First-principles data

GaIn<sub>2</sub>AsPSb (space group Cm), +1.12% shear strain between [100] and [010] | HISS | calculated VBM–CBM gap 0.88 eV
α-gallium nitride, +2% biaxial strain in the (10-10) plane | HSE | calculated VBM–CBM gap 2.83 eV; vs measured: unstrained GaN (hexagonal, P63mc): band gap 3.45 eV
ZrSSe (space group P3m1) | PBE0 | calculated VBM–CBM gap 1.99 eV; vs measured: ZrSSe (P-3m1): band gap 1.46 eV (single crystal, n-type, approximate)
La<sub>2</sub>SeF<sub>2</sub>Cl<sub>2</sub> (space group R-3m), -2.4% uniaxial strain along [1-100] | HSE06+D3(BJ) | calculated VBM–CBM gap 3.56 eV
InGaAlAs3 (space group P3m1), +1.5% uniaxial strain along [0001] | DFT-LDA (remark: doubtful: the gap is so narrow that the bands may be crossed or inverted) | calculated VBM–CBM gap 0.04 eV
Au<sub>3</sub>Cs<sub>3</sub>P<sub>2</sub> (space group R-3m), +0.75% uniaxial strain along [11-20] | DD-PBE0 | calculated VBM–CBM gap 1.99 eV
Zn<sub>4</sub>CdSe<sub>5</sub> (space group R3m), -2.25% biaxial strain in the (0001) plane, other dimensions held | LMBJ | calculated VBM–CBM gap 2.31 eV; vs measured: Cd0.2Zn0.8Se (alloy, zincblende, F-43m): band gap 2.37 eV (film, 300 K, spectroscopic ellipsometry)
CsRbAu2Cl2F4 (space group Cm) | HSE | calculated VBM–CBM gap 2.70 eV
CaZn2P2 (space group P-3m1), +3% biaxial strain in the (0001) plane, other dimensions held | HSE06@PBE | calculated VBM–CBM gap 1.45 eV
Al<sub>2</sub>InN<sub>3</sub> (space group P3m1), -2% uniaxial strain along [0001] | DD-PBE0 | calculated VBM–CBM gap 2.64 eV
ZrLa<sub>2</sub>MgO<sub>6</sub> (space group C2/m) | PBEsol+U | calculated VBM–CBM gap 4.18 eV
Zn<sub>5</sub>Se<sub>2</sub>Te<sub>3</sub> (space group I-4m2) | DD-PBE0+SOC | calculated VBM–CBM gap 1.64 eV
Cs₂K₂ZnBi₂ (space group R3̄m) | HSE | calculated VBM–CBM gap 0.94 eV
InBNP (space group P3m1), at 10 GPa | HSE | calculated VBM–CBM gap 0.88 eV
vacancy-ordered double perovskite cesium zirconium bromide (space group Fm-3m), on the lattice of Rb2ZrBr6 | HSE | calculated VBM–CBM gap 3.80 eV; vs measured: Cs2ZrBr6 (Fm-3m): optical gap 3.76 eV (nanostructure, UV-visible absorption onset)
La<sub>4</sub>SiSeS<sub>2</sub> (space group P2/m) | GGA-PBEsol | calculated VBM–CBM gap 0.00 eV